DFT results

DFT-PBEsol gives matlockite (PbFCl) (P4/nmm) (at 2 GPa) a volume per atom of 19 Å³ per atom. As measured, PbFCl (P4/nmm) at ambient pressure has a volume of 20.40 Å³/atom (diffraction).
DFT-PBE predicts that niobium(V) oxide (I4/mmm) has a volume per atom of 19 Å³ per atom. In the lab, Nb2O5 (C2/c) shows a volume of 11.91 Å³/atom (diffraction).
LAK predicts that CaAl$_{2}$ (I4/mmm) has a volume per atom of 22 Å³ per atom. Experimentally, CaAl2 (Fd-3m) has a volume of 21.49 Å³/atom (diffraction).
PET-MAD-S 1.6 (machine-learned potential) predicts that BaFCl (F-43m) (at 8 GPa) has a volume per atom of 23 Å³ per atom. In experiments on BaFCl (P4/nmm) at ambient pressure, the volume is 23.25 Å³/atom (diffraction).
PET-OMat-S (machine-learned potential) predicts that In$_{2}$GaAs$_{3}$ (Imm2) has a volume per atom of 28 Å³ per atom.
PET-OMat-S (machine-learned potential) gives pyrochlore yttrium hafnate (Fd-3m) (-1% [110] uniaxial strain) a volume per atom of 13 Å³ per atom.
DFT-PBE gives BaZnSeTe (R3m) a volume per atom of 31 Å³ per atom.
DFT-PBE gives cadmium sulphide (P6$_{3}$mc) (+0.5% (10-10) biaxial strain) a volume per atom of 26 Å³ per atom. As measured, unstrained CdS (F-43m) has a volume of 24.81 Å³/atom (diffraction).
DFT-PBE gives WCr$_{22}$C$_{6}$ (Fm-3m) a volume per atom of 10 Å³ per atom.
PET-MAD-S 1.6 (machine-learned potential) gives Ga$_{2}$B$_{3}$As$_{5}$ (R3m) a volume per atom of 17 Å³ per atom.
rVV10 predicts that InAuSb$_{2}$ (P3m1) has a volume per atom of 33 Å³ per atom.
DFT (LDA) predicts that AlBN$_{2}$ (P-6m2) has a volume per atom of 12 Å³ per atom.